Computed values

[r2SCAN meta-GGA] triclinic NaSr2InI2Br4 (space group P1): frequency of the highest optical mode at Γ in the computed cell = 143.8 cm⁻¹, mixing enthalpy with respect to R3 NaSr2InBr6 and R3 NaSr2InI6 = 5.868 meV/atom
[GGA-PBEsol] monoclinic Nb-V-Mo compound Nb5VMo2 (space group C2), uniaxially strained by -1.5% along [100]: electronic DOS in a window of about ±0.2 eV centered on the Fermi energy = 1.005 states/eV per atom, E_strain = 1.031 meV/atom, uniaxial stress σ (positive in tension) = -1.614 GPa
[PBE0] tetragonal AgMn2GaSe4 (silver manganese gallium selenide) (space group I-42m), in the unit cell of AgCd2GaSe4: net magnetization = 1.25 μB per atom
[MS-B86bl] wolframite InTaO4 (space group P2/c): V/N = 12.4 Å^3/atom [expt.: volume = 11.98 Å³/atom (diffraction)]
[SevenNet-l3i5 (machine-learned potential)] tetragonal TiNbN (titanium niobium nitride) (space group P4/nmm): frequency of the highest optical mode at Γ in the computed cell = 663.0 cm⁻¹
[GGA-PBEsol] Lu2S2Te (space group Immm): V/N = 27.2 Å^3/atom
[r2SCAN meta-GGA] CuPt-ordered GaAlAs2 (space group R3m), under biaxial strain of +1.5% in the (0001) plane: V/N = 23.4 Å^3/atom
[DFT-LDA] trigonal Sc-Ag-Al compound Sc3Ag2Al (space group P-3m1): V/N = 18.5 Å^3/atom
[r2SCAN meta-GGA] Sc2AlN3 (space group Immm), -1.5% uniaxial strain along [001]: V/N = 10.4 Å^3/atom
[GGA-PBEsol] tetragonal Zr-Al-Ga compound Zr4AlGa (space group I422): V/N = 20.0 Å^3/atom
[PET-OMAD-S (machine-learned potential)] trigonal InAlPAs (space group P3m1) (remark: without LO-TO splitting): highest phonon wavenumber at q = 0 (without LO–TO splitting) = 401 cm⁻¹
[SOGGA11-X] hexagonal Li-Ba-Bi compound LiBaBi (space group P6_3/mmc): theoretical minimum direct energy gap = 2.395 eV